First-principles data

## Ag$_4$S$_4$Ti (space group I$\bar{4}$2m, no. 121)
DFT-r2SCAN results
volume: 21.8 Å³ per atom

## KLiS (space group P4/nmm)
DFT-r2SCAN results
volume: 21.5 Å³ per atom

## AgBiO2 (space group P21/m)
r2SCAN+rVV10 results
volume: 17.4 Å³ per atom

## Sr2InTaO6 (space group I4/m)
DFT-r2SCAN results
volume: 13.4 Å³ per atom
lab value: volume = 13.68 Å³/atom (diffraction)

## NaH$_2$PO$_4$·H$_2$O (space group Pna2$_1$, no. 33)
DFT-r2SCAN results
volume: 9.9 Å³ per atom

## F$_6$GeSr (space group R$\bar{3}$, no. 148)
DFT-r2SCAN results
volume: 15.0 Å³ per atom

## Mg$_3$S$_2$Se (space group Cc, no. 9)
DFT-r2SCAN results
volume: 23.8 Å³ per atom

## InLaTe$_2$ (space group Amm2, no. 38)
r2SCAN+rVV10 results
volume: 31.0 Å³ per atom

## Be$_2$MgTe$_3$ (space group Cc, no. 9)
r2SCAN+rVV10 results
volume: 25.7 Å³ per atom

## α-AgF$_4$K$_2$
DFT-r2SCAN results
volume: 17.6 Å³ per atom
lab value: volume = 17.95 Å³/atom (200 K, diffraction)

## BiO$_6$ScTe (space group P$\bar{3}$1c, no. 163)
DFT-r2SCAN results
volume: 13.5 Å³ per atom

## MgO$_6$Pd$_3$ (space group Cmmm, no. 65)
DFT-r2SCAN results
volume: 11.0 Å³ per atom